DFT results

| crystal | symmetry | system | functional | remark | result | experiment |
|---|---|---|---|---|---|---|
| L11 CuNi | - | - | DFT (PBE) | - | average Fermi velocity 3.362 10⁵ m/s | - |
| Cr₃Ge | Pm3̄m, no. 221 | - | DFT (PBE) | doubtful | average Fermi velocity 2.328 10⁵ m/s | - |
| In₃Lu | Pm3̄m, no. 221 | under biaxial strain of -2.4% in the (001) plane | DFT (LDA) | doubtful | average Fermi velocity 7.028 10⁵ m/s | - |
| simple cubic Bi | - | - | DFT (PBEsol) | doubtful | average Fermi velocity 16.54 10⁵ m/s | - |
| Ti2SiGe | P2/m | -2.4% uniaxial strain along [100] | DFT (PBE) | doubtful | average Fermi velocity 3.411 10⁵ m/s | - |
| AlAsGaN | P3m1, no. 156 | under biaxial strain of -1% in the (0001) plane | PBE+D3 | - | average Fermi velocity 3.837 10⁵ m/s; strain energy per atom 1.969 meV/atom; mean in-plane normal stress in the tension-positive convention -1.858 GPa | - |
| MoN₂Zr | P6̄m2, no. 187 | under biaxial strain of +1% in the (101̄0) plane | DFT (PBEsol) | doubtful | average Fermi velocity 2.525 10⁵ m/s | - |
| HfMoN₂ | P3̄m1, no. 164 | - | SCAN | doubtful | average Fermi velocity 3.642 10⁵ m/s | - |
| BiIn₃ | Fm3̄m, no. 225 | - | RPBE | doubtful | average Fermi velocity 9.714 10⁵ m/s | - |
| Hg₃Zn | I4/mmm, no. 139 | - | DFT (PBE) | doubtful | average Fermi velocity 12.26 10⁵ m/s | - |
| CrB-type GeY | - | - | DFT (PBE) | doubtful | average Fermi velocity 4.696 10⁵ m/s | - |
| AgAlAu | R3m, no. 160 | using the AuAgIn cell parameters | DFT (PBEsol) | doubtful | average Fermi velocity 9.315 10⁵ m/s | - |
| CrB-type CaSi | - | - | SCAN | doubtful | average Fermi velocity 3.690 10⁵ m/s | - |
| 4H-Au | P6₃/mmc, no. 194 | - | PW91 | doubtful | average Fermi velocity 13.20 10⁵ m/s | - |
| Al₃Co | Pm3̄m, no. 221 | uniaxial strain ε = +2.4% along [111] | DFT (LDA) | doubtful | average Fermi velocity 5.432 10⁵ m/s | - |
| Cd₃In | Immm, no. 71 | uniaxial strain ε = +1.6% along [100] | PW91 | doubtful | average Fermi velocity 11.85 10⁵ m/s | - |
| TiS2 | P-3m1 | +2.25% uniaxial strain along [11-20] | DFT (LDA) | - | average Fermi velocity 3.372 10⁵ m/s; strain energy per atom 4.083 meV/atom; σ (uniaxial, tension positive) 3.343 GPa | - |
| hexagonal close-packed W | - | - | DFT (r2SCAN) | doubtful | average Fermi velocity 5.477 10⁵ m/s | - |
| α-NiS | P6₃/mmc, no. 194 | uniaxial strain ε = +1% along [11̄00] | DFT (PBE) | doubtful | average Fermi velocity 3.484 10⁵ m/s | - |
| B1 CdSe | - | - | DFT (PBE) | - | average Fermi velocity 4.086 10⁵ m/s; Hill shear modulus 27.45 GPa; modulus of elasticity (Hill average) 71.61 GPa; elastic modulus C11 104.0 GPa; elastic modulus C12 39.52 GPa; elastic modulus C44 24.64 GPa | CdSe (P63mc): shear modulus 15.3 GPa, Young's modulus 42 GPa |
| Al₂In | I4/mmm, no. 139 | at 12 GPa | r2SCAN+rVV10 | doubtful | average Fermi velocity 12.24 10⁵ m/s | - |
| L12 AuCu₃ | - | using the PdCu₃ cell parameters | PW91 | doubtful | average Fermi velocity 8.673 10⁵ m/s | - |
| ErNbMo2 | P2/m | on the lattice of ZrNbMo2 | DFT (PBEsol) | doubtful | average Fermi velocity 2.236 10⁵ m/s | - |
| β-ErH2 | Fm-3m | - | DFT (r2SCAN) | - | average Fermi velocity 0.552 10⁵ m/s; spin polarisation in the vicinity of the Fermi level -89.61 %; max. atomic spin moment m_s 2.623 μ_B | ordered moment 2.75 μB (powder, for Er, 166Er Mössbauer hyperfine field) |
| Mg2TlGa | F-43m | - | DFT (PBE) | doubtful | average Fermi velocity 9.789 10⁵ m/s | - |
| ThZn2 | P6/mmm | +1.2% shear strain between [1-100] and [11-20] | DFT (PBEsol) | doubtful | average Fermi velocity 3.628 10⁵ m/s | - |
| Au₃Cu | Pm3̄m, no. 221 | - | r2SCAN+D4 | - | average Fermi velocity 8.925 10⁵ m/s | - |
| ZrN | P-6m2 | - | r2SCAN+rVV10 | doubtful | average Fermi velocity 3.136 10⁵ m/s | - |
| Al₃Ir | R3̄m, no. 166 | uniaxial strain ε = -2.4% along [11̄00] | LAK | doubtful | average Fermi velocity 6.950 10⁵ m/s | - |
| NbP | P63/mmc | started as wurtzite | AM05 | doubtful | average Fermi velocity 4.332 10⁵ m/s | - |
| dhcp Cu | - | - | DFT (LDA) | - | average Fermi velocity 9.969 10⁵ m/s | - |
| N₂TiZr | P6̄m2, no. 187 | - | DFT (PBE) | doubtful | average Fermi velocity 4.222 10⁵ m/s | - |